How well do first-principles methods describe HfCo3B2 (P6/mmm)?

### Lattice constant c
| source | value | notes |
|---|---|---|
| GGA-PBE | 3.06 Å | calculated |
| r²SCAN | 3.024 Å | calculated |
| lab | 3.036 Å | diffraction |

### Volume
| source | value | notes |
|---|---|---|
| r²SCAN | 10.03 Å³/atom | calculated |
| MACE-MPA-0 (machine-learned potential) | 10.1 Å³/atom | calculated |
| optB88-vdW | 10.16 Å³/atom | calculated |
| the learned potential PET-OMATPES, at its own relaxed structure and not DFT's | 10 Å³/atom | calculated |
| GGA-PBE | 10.21 Å³/atom | calculated |
| r²SCAN+rVV10 | 9.959 Å³/atom | calculated |
| OFR2 | 9.947 Å³/atom | calculated |
| SevenNet-l3i5 (machine-learned potential) | 10.26 Å³/atom | calculated |
| GGA-PBEsol | 9.939 Å³/atom | calculated |
| revPBE | 10.44 Å³/atom | calculated |
| HSE | 9.925 Å³/atom | calculated |
| lab | 10.27 Å³/atom | diffraction |

### Lattice constant a
| source | value | notes |
|---|---|---|
| GGA-PBE | 4.808 Å | calculated |
| r²SCAN | 4.793 Å | calculated |
| lab | 4.84 Å | diffraction |